Simulation summary

As measured, unstrained YCrO3 (Pnma) has an ordered moment of 2.96 μB (for Cr, 4.2 K).
Task: estimate the PBE+U result for yttrium orthochromite (YCrO₃) (space group Pnma) (strained +3.6% in shear between [100] and [001]) (remark: not the ground state).
Answer: largest spin moment on one atom 2.914 μB

As measured, GeS2 (amorphous) has a bulk modulus of 13.5 GPa.
Q: What does LDA give for germanium disulphide (GeS₂) (space group P4₂/nmc)?
A: The bulk modulus is 41 GPa.

As measured, unstrained SeBr (Aea2) has a volume of 31.48 Å³/atom (diffraction).
Q: What does rev-vdW-DF2 give for selenium(I) bromide (SeBr) (space group Aea2) (+0.8% isotropic strain within the (010) plane)?
A: The volume is 28.9 Å³ per atom.

Task: estimate the LDA result for ε-elemental iron (remark: doubtful).
Answer: density of states within about 0.2 eV of the Fermi level 1.252 states/eV per atom and mean Fermi velocity 3.659 10⁵ m/s

Q: What does PET-OMat-S (machine-learned potential) give for LaYTa2S8 (space group Cm)?
A: The lowest optical phonon at the zone centre (negative if imaginary) is -64.19 cm⁻¹.

Q: What does r2SCAN give for LaLuO₆Y₂ (space group I-42m) (remark: doubtful)?
A: The hole mass (harmonic mean over directions) is 1.027 m_e.

Task: estimate the PBEsol result for AlCu₂LaO₄ (space group C2/m) (under 2.5 GPa).
Answer: lattice constant a 11.30 Å, lattice constant b 3.240 Å, lattice constant c 5.907 Å, density 5.537 g/cm³, mean distance to the nearest neighbour 1.884 Å and shortest distance from Al to its first shell of neighbours 1.857 Å

Q: What does PET-OMAD-S (machine-learned potential) give for AlAs₆In₄Sb (space group C222)?
A: The formation energy is -0.10 eV per atom.

Task: estimate the PBEsol result for ordered Ge₀.₅Si₀.₅O₂ (space group F-43m) (using the ZrSiO₄ cell parameters).
Answer: lowest optical phonon at the zone centre (negative if imaginary) 168.1 cm⁻¹ and mean electronic relative permittivity 2.572

Task: estimate the SevenNet-0 (machine-learned potential) result for α-tungstia (space group P4/nmm) (-2% isotropic strain within the (001) plane).
Answer: lowest optical phonon at the zone centre (negative if imaginary) -126.4 cm⁻¹

Q: What does PBEsol give for ClH₂La (space group P6/mmm)?
A: The volume is 20.2 Å³ per atom.

Q: What does PBE give for InGaSb2 (space group P3m1)?
A: The bulk modulus is 39 GPa.

Q: What does HSE06@PBE give for a sheet of InI?
A: The calculated band gap is 2.72 eV.

Q: What does LDA give for BiLi₃Se₃ (space group R3c)?
A: The calculated band gap is 1.99 eV.

Task: estimate the PET-OMat-S (machine-learned potential) result for B₂CoFe₂Ni (space group Pma2) (+1.5% isotropic strain within the (001) plane).
Answer: energy relative to the unstrained cell 4.361 meV/atom and mean in-plane stress, positive in tension 5.172 GPa

Task: estimate the r2SCAN result for ordered Sn₀.₅Si₀.₅O₂ (space group Pmma) (under 3 GPa).
Answer: lattice constant a 5.471 Å, lattice constant b 5.648 Å, lattice constant c 8.368 Å, density 2.707 g/cm³, mean distance to the nearest neighbour 1.692 Å and shortest distance from O to its first shell of neighbours 1.595 Å

Q: What does MACE-MPA-0 (machine-learned potential) give for Al4PAsSb2 (space group I-4)?
A: The formation energy is -0.33 eV per atom.

Q: What does HSE06 give for Co2GeSi (space group P21) (remark: doubtful: the step to a band edge, which was taken from another method's bands, may not hold here)?
A: The calculated band gap is 0.00 eV.

Q: What does r2SCAN+D3(BJ)+SOC give for tritin tetranitride (Sn₃N₄) (space group I-43d)?
A: The energy relative to the P63/m structure is 3.90 meV/atom.

Measurements on Cr2WO6 (P42/mnm) find a volume of 10.28 Å³/atom (diffraction).
Q: What does PBEsol give for inverse trirutile Cr2WO6 (space group P42/mnm) (no spin)?
A: The volume is 9.7 Å³ per atom.

Task: estimate the MACE-MPA-0 (machine-learned potential) result for a two-dimensional crystal of tungsten(IV) telluride (WTe₂) (ε_biax = +3% in plane).
Answer: lowest optical phonon at the zone centre (negative if imaginary) 109.2 cm⁻¹

Q: What does PBEsol give for CsLaNb₂O₇ (space group P4/mmm) (+2.25% strain along [001], no Poisson relaxation)?
A: The energy relative to the unstrained cell is 1.849 meV/atom and the uniaxial stress, positive in tension is 1.911 GPa.

In experiments on unstrained MnTe (NiAs type, P63/mmc), the ordered moment is 5 μB (for Mn).
Q: What does PBEsol give for MnTe (space group P63/mmc) (+1.12% shear strain between [0001] and [11-20])?
A: The mean Fermi velocity is 3.382 10⁵ m/s, the largest spin moment on one atom is 3.746 μB, the energy relative to the unstrained cell is 0.282 meV/atom and the shear stress is 0.369 GPa.

Q: What does PBE give for CoCu₅Sn₆ (space group R-3) (-1.5% isotropic strain within the (0001) plane)?
A: The lattice constant a is 7.016 Å, the lattice constant c is 15.62 Å, the density is 8.144 g/cm³, the mean distance to the nearest neighbour is 2.573 Å, the shortest distance from Cu to its first shell of neighbours is 2.549 Å and the longest distance from Cu to its first shell of neighbours is 2.730 Å.

Task: estimate the PET-MAD-S 1.6 (machine-learned potential) result for CN₃Ti₈ (space group C222) (+2.4% isotropic strain within the (001) plane).
Answer: volume 13.1 Å³ per atom

Task: estimate the LDA result for ScNiBi (space group F-43m) (on the lattice of ScNiSb) (remark: without LO-TO splitting).
Answer: highest zone-center phonon 257 cm⁻¹

Task: estimate the PBEsol result for Mo₂N₃W (space group C2/m) (C2/m ordered phase, 33% dissimilar pairs) (remark: doubtful: it includes the strain energy of another functional's geometry).
Answer: energy relative to the C2/m order with 50% unlike pairs 1.035 meV/atom

Q: What does r2SCAN give for AlGaAsP (space group Pmm2) (+1.2% biaxial strain in the (010) plane)?
A: The lattice constant a is 3.983 Å, the lattice constant b is 3.912 Å, the lattice constant c is 11.27 Å, the density is 3.832 g/cm³, the mean distance to the nearest neighbour is 2.413 Å and the shortest distance from As to its first shell of neighbours is 2.447 Å.

Task: estimate the revPBE+D3 result for ordered ZnS₀.₅Se₀.₅ (space group P-4m2) (+0.8% isotropic strain within the (110) plane).
Answer: volume 20.9 Å³ per atom

Q: What does PET-OMAD-S (machine-learned potential) give for C₄LiPb₂ (space group Amm2) (remark: without LO-TO splitting)?
A: The highest zone-center phonon is 1746 cm⁻¹.

Experimentally, TaC (NaCl type, Fm-3m) has a Debye temperature of 572 K (from elastic constants). Experimentally, TaC (face centered cubic, Fm-3m) has a Poisson's ratio of 0.24.
Q: What does PBE give for zinc-blende tantalum(IV) carbide?
A: The elastic constant C44 is 90.29 GPa, the Poisson's ratio (Hill average) is 0.335, the longitudinal speed of sound in a polycrystal is 5.447 km/s, the transverse speed of sound in a polycrystal is 2.715 km/s and the elastic Debye temperature is 377.1 K.

Q: What does PBE+D3(BJ) give for ordered W₀.₂₅Mo₀.₇₅S₂ (space group Imm2) (+3% isotropic strain within the (010) plane)?
A: The longest distance from Mo to its first shell of neighbours is 2.431 Å and the strain normal to the (010) plane is -0.955 %.